We ran anisotropic Eliashberg theory in PBEsol on MgHg₂ [I4/mmm] and found that its superconducting transition temperature from anisotropic Eliashberg theory is 0.4 K. Experiment gives it a superconducting temperature of 4 K (tI6 (MoSi2)).
We ran r²SCAN on Ca2PdTiO6 [C2/m] and found that its net magnetic moment μ is 0.00 μB/atom.
We ran r²SCAN with independent particles and HSE06's gap, at long wavelengths on pyrochlore Y₂Ti₂O₇ and found that its IPA birefringence Δn(0) in the static limit is 0.000 and its independent-particle refractive index in the long-wavelength limit is 2.18. Experiment gives it a refractive index of 2.34 (quoted bulk value).
When AgBiI4 [P2/m] is calculated with r²SCAN+D4, averaged at 300 K, the direction-averaged hole mass is 1.46 m_0.
We ran r²SCAN on Li₂ZnMo₂N₄ [R-3m] and found that its mass per unit volume is 6.08 g/cc, its cohesion energy is 4.48 eV atom⁻¹ and its total density of states (TDOS) at EF is 0.07 per eV per atom.
We ran r²SCAN+rVV10 on PbS [Pnma] (remark: without LO-TO splitting) and found that its highest Γ-point phonon frequency is 262 cm^-1. In the lab, PbS (Fm-3m) shows a highest zone-centre phonon of 65.04 cm⁻¹ (300 K, zone-centre TO phonon).
We ran r²SCAN+rVV10 on BaSe₃ [P-42₁m] and found that its E_form is -1.27 eV atom⁻¹.
We ran r²SCAN on BaSrHfGeO6 [F-43m] and found that its electron effective mass m* is 0.46 m_0.
We ran r²SCAN on TlAlO₂ [R-3c] and found that its electron effective mass m* is 0.63 m_0.
We ran PBEsol, at 300 K with vibrations on PaBO₄ [I4₁/amd] and found that its mean atomic volume at T = 300 K from the PBEsol functional with lattice vibrations is 10.92 Å³/atom.
When Cs₂TiW₃O₁₂ [Cm] is calculated with HSE, the average volume per atom is 15.1 Å³/atom.
When Pd2HgPb [Fm-3m] is calculated with r²SCAN, for the best-conducting or the mean polarisation, the lowest plasmon excitation energy (polarization-averaged or polarized along the best-conducting direction) is 10.65 eV.
We ran r²SCAN, for the best-conducting or the mean polarisation on β-PbO₂ and found that its interband onset energy (interband ε₂ = 1, best-conducting or average polarisation) is 0.52 eV.
When NaCl-type ScP is calculated with GGA-PBEsol, the ρ(300 K) for 8 nm × 8 nm wire is 42.8 μΩ·cm.
When CaCdSn₂ [P4/mmm] is calculated with GGA-PBEsol, the average volume per atom is 24.7 Å³/atom.
When NaBaCu₂As₂ [P-3m1] is calculated with r²SCAN+rVV10, the calculated band gap is 0.00 eV.
When RbGeBr₃ [R3m] is calculated with r²SCAN+rVV10, the static dielectric constant is 22.6.
When MoBe₃B₂ [P6/mmm] is calculated with GGA-PBEsol, the net magnetic moment μ is 0.00 μB/atom.
When YPd₃H [P6₃/mmc] is calculated with GGA-PBEsol, the net magnetic moment μ is 0.00 μB/atom.
We ran r²SCAN+rVV10 on SnO [Iba2] and found that its average volume per atom is 19.8 Å³/atom. As measured, SnO (P4/nmm) has a volume of 18.13 Å³/atom (296 K, diffraction).
We ran HSE on Cu₂Hg₂AsI₃ [P-4m2] and found that its E_form is -0.27 eV atom⁻¹.
When Li2AgAl [F-43m] is calculated with isotropic Eliashberg theory in PBEsol, the superconducting transition temperature from isotropic Eliashberg theory is 0.0 K.
We ran r²SCAN+rVV10 on t-BaSnF₄ (remark: without LO-TO splitting) and found that its highest Γ-point phonon frequency is 457 cm^-1. In experiments on BaSnF4 (P4/nmm), the highest zone-centre phonon is 467 cm⁻¹ (powder, Raman at ambient pressure).
We ran r²SCAN on Sm2ONBr [P3m1] (temperature: 300) and found that its lattice contribution to the thermal conductivity at 300 K, maximized over direction (Boltzmann equation, r2SCAN functional) is 11.35 W/mK, its average lattice thermal conductivity κL at 300 K without isotope scattering (Boltzmann transport equation, r2SCAN) is 8.82 W/mK, its Γ_4ph/Γ_total of heat-carrying phonons at 300 K (r2SCAN, BTE) is 13 % and its phonon mean free path at 50% cumulative lattice thermal conductivity at 300 K (BTE, r2SCAN) is 33.9 nm.